[DFT (LDA)] LiMg₂Sn in Cm, monoclinic, (0 1 0)-oriented surface, t_film = 4.9 Å: work function φ = 3.56 eV
[DFT-r2SCAN] C1b NiMnSb, (1 1 0)-oriented surface, t_film = 6.2 Å (remark: doubtful: it includes the strain energy of another functional's geometry): E_surf = 1.31 J m-2
[DFT-PBE] In3Al3SbP2As3 in P31m, (10-10) surface, 6.2 Å film: ionization energy = 5.17 eV
[DFT-PBE] tetragonal zircon bismuth vanadium tetraoxide in I4₁/amd, tetragonal: unit cell dimension a = 7.398 Å, lattice constant c = 6.480 Å, ρ_calc = 6.066 g/cm³, avg. NN distance rNN = 1.845 Å, separation of the closest pair of atoms = 1.730 Å; vs observed: a = 7.303 Å (dreyerite, zircon type, single crystal, X-ray diffraction), density 6.25 g/cm³ (dreyerite, X-ray)
[DFT-PBE] ordered Sn₀.₅GeSi₁.₅N₄ in Pm, monoclinic: calculated largest energy gap near the Fermi level = 2.494 eV, calculated E_gap (HOMO-LUMO) = 2.494 eV
[DFT-PBE] LiCuIn₂Se₄ in I-4, tetragonal: unit cell dimension a = 5.929 Å, lattice constant c = 11.90 Å
[DFT-PBE] BaCd2Sb2 in P-3m1: unit cell dimension a = 4.856 Å, lattice constant c = 8.140 Å, ρ_calc = 6.051 g/cm³, avg. NN distance rNN = 3.047 Å, separation of the closest pair of atoms = 2.926 Å; vs observed: a = 4.77, c = 8.08 Å (single crystal, single-crystal X-ray diffraction)
[DFT-PBE] GaAl₂ in C2/m, monoclinic, (0 0 1)-oriented surface, t_film = 18.8 Å: avg. NN distance rNN = 2.866 Å, distance between the top and bottom atomic planes of the slab = 16.77 Å, separation of the closest pair of atoms = 2.839 Å